DFT results

GaInAsSb (P3m1) by LDA -> crystal density 5.728 g/cm³, average nearest-neighbor distance 2.530 angstrom, lattice parameter a 4.261 angstrom, unit cell dimension c 7.028 angstrom, average In-site bond length (4 nearest neighbors) 2.662 angstrom
dinickel silicide (Pnma) by PBEsol -> volume per atom 10.6 A^3/atom [measured: volume 10.92 Å³/atom (diffraction)]
NaCu3O2 (R-3m), at 5 GPa by GW (G0W0@PBE) -> calculated VBM–CBM gap 2.56 eV
In₄P₃As (Pm) by r²SCAN -> lattice parameter a 6.901 angstrom, cell parameter along the b axis 4.204 angstrom, unit cell dimension c 7.278 angstrom, crystal density 4.932 g/cm³, average nearest-neighbor distance 2.566 angstrom, angle β between the conventional lattice vectors a and c 90.01 °
Hf₃SnO₈ (P-4m2) by revPBE -> calculated lowest direct band-gap energy E_dir 2.799 eV
K₂PbClF₆ (Fm-3m) by TPSS -> calculated VBM–CBM gap 0.00 eV
Hf2MoTiO8 (Pm) by PBEsol (remark: not the ground state) -> formation energy per atom -2.93 eV/atom
Ba₃SrZr₂O₈ (Amm2) by SevenNet-l3i5 (machine-learned potential) -> volume per atom 17.2 A^3/atom